Formula  Space group  System  measured  Method  Result
BaTa2O6 (barium metatantalate)  P-31m, #162  -  BaTa2O6 (hexagonal, P6/mmm): density = 7.65 g/cm³ (experimental density)  DFT-PBE  volumetric mass density 6.86 g/cm3; decomposition energy (negative if stable) -55 meV per atom; E_coh 7.12 eV per atom
BaAu2S2  I41/amd, #141  -  volume = 26.10 Å³/atom (293 K, diffraction)  the RPA on the volume (on PBEsol's orbitals)  equilibrium volume V0 within the random phase approximation (RPA) 26.47 A^3/atom
RhIr3PbB4  P-1, #2  -  -  DFT-PBE  net magnetic moment μ 0.00 Bohr magnetons per atom
BeCN2  I-4m2  -  -  DD-r2SCANH  lowest direct band-to-band transition energy minus band gap in DD-r2SCANH 0.50 eV
K2FeF6  I4/mmm  -  -  DFT-PBE  volumetric mass density 2.77 g/cm3; E_coh 3.95 eV per atom
CdAuI3  Fddd  -  -  DFT-PBE  enthalpy of formation -0.38 eV per atom
Pb3EuCl8  R-3m, #166  -  -  r2SCAN+rVV10  volumetric mass density 4.88 g/cm3; decomposition energy (negative if stable) 96 meV per atom; E_coh 3.56 eV per atom; total density of states (TDOS) at EF 0.26 per eV per atom
K2VO2(AsO4)  P21, #4  -  -  DFT-r2SCAN  net magnetic moment μ 0.00 Bohr magnetons per atom
FeCo2Ni  I-4, #82  -  -  DFT-r2SCAN  max. atomic moment 2.96 μB; magnetic polarization J 1.90 T; unsigned degree of spin polarisation at EF 69 %; energy gain of the FM state over the most stable alternative spin configuration 144 meV per magnetic atom
Nb5Ge3  I4/mcm, #140  -  -  DFT-r2SCAN  enthalpy of formation -0.54 eV per atom
Sr4Fe4O11  Cmmm, #65  species: O2, floor: O2 1.5  -  DFT-r2SCAN  decomposition energy per O2 released 3.25 eV per molecule; first-step weight loss due to O2 release 2.1 %
antifluorite rubidium sulfide  Fm-3m, #225  -  -  derived from G0W0 with the Bethe-Salpeter equation (from r2SCAN)  theoretical absolute offset of the optical energy gap from 3.1 eV 0.14 eV
solid hydrogen peroxide (H2O2)  P41212  compare: mixture  volume = 8.24 Å³/atom (diffraction)  DFT-PBEsol  V_PBEsol 7.66 A^3/atom; E_f (PBEsol) -0.617 eV per atom
CsSrF3 (cesium strontium fluoride)  Pnma, #62  -  -  DFT-r2SCAN  net magnetic moment μ 0.00 Bohr magnetons per atom
CsRbF4  I41/amd  -  -  PBE0  average volume per atom 22.4 A^3/atom
SrNi2(PO4)2·2H2O  C2/m, #12  -  -  r2SCAN+U+rVV10  enthalpy of formation -2.01 eV per atom